Computed values

GGA-PBEsol run on monoclinic ordered Zn0.25Cd0.75Te0.75S0.25 in Cm finished: bulk modulus K = 48 GPa
PET-OMat-S (machine-learned potential) run on ScAlGe in P-62m finished: bulk modulus K = 83 GPa
GGA-PBEsol run on tetragonal Pd2SbSc in I4/mmm finished: bulk modulus K = 136 GPa
PET-MAD-S 1.6 (machine-learned potential) run on trigonal AsBiCaMg2 in P3m1 finished: bulk modulus K = 43 GPa
GGA-PBEsol run on monoclinic MgPb4S3SeTe in Cm finished: bulk modulus K = 51 GPa
GGA-PBEsol run on MgZn3STe3 in Amm2 finished: bulk modulus K = 49 GPa
PET-OMAD-S (machine-learned potential) run on tetragonal Mo2V3 in I4/mmm finished: bulk modulus K = 202 GPa
HSE run on trigonal Pt2SrYZn2 in P-3m1 finished: bulk modulus K = 68 GPa
GGA-PBEsol run on gray As in R-3m finished: bulk modulus K = 57 GPa [experiment: bulk modulus 41.2 GPa (single crystal, single-crystal X-ray diffraction in helium at room temperature)]
PET-OMAD-S (machine-learned potential) run on orthorhombic ordered Sn0.25Ge0.125Si0.625 in Cmm2 finished: bulk modulus K = 69 GPa
GGA-PBEsol run on Sc2RhSn in P4/mmm finished: bulk modulus K = 100 GPa
GGA-PBEsol run on orthorhombic NbSbTi2 in Ama2 finished: bulk modulus K = 148 GPa
MACE-MPA-0 (machine-learned potential) run on tetragonal AgBa2CCo in P4/mmm finished: bulk modulus K = 44 GPa
r²SCAN run on tetragonal GeMgSe4Zn in I-4 finished: bulk modulus K = 38 GPa
HSE run on orthorhombic Pb4SSe4Sr in Immm finished: bulk modulus K = 51 GPa
GGA-PBEsol run on rhombohedral Au2GaSr in R-3m finished: bulk modulus K = 62 GPa
GGA-PBEsol run on orthorhombic ordered In0.25Ga0.25Al0.5N in Amm2 finished: bulk modulus K = 178 GPa
SevenNet-0 (machine-learned potential) run on trigonal ordered Rb0.5Cs0.5ZnP in P-3m1 finished: bulk modulus K = 31 GPa
PET-OMAD-S (machine-learned potential) run on Ba2CuO2I in R-3m finished: bulk modulus K = 41 GPa
PET-OMat-S+D3(BJ) (machine-learned potential) run on AgGaP2Se6 in C2 finished: bulk modulus K = 25 GPa
HSE run on tetragonal AlGa2Ir3 in P4/mmm finished: bulk modulus K = 251 GPa
GGA-PBEsol run on rhombohedral SSc2Si in R-3m finished: bulk modulus K = 90 GPa
GGA-PBEsol run on tetragonal Ag4Pd4Pt in I4/mmm finished: bulk modulus K = 170 GPa
GGA-PBEsol run on monoclinic Cd2Cs2Po2S in C2/m finished: bulk modulus K = 16 GPa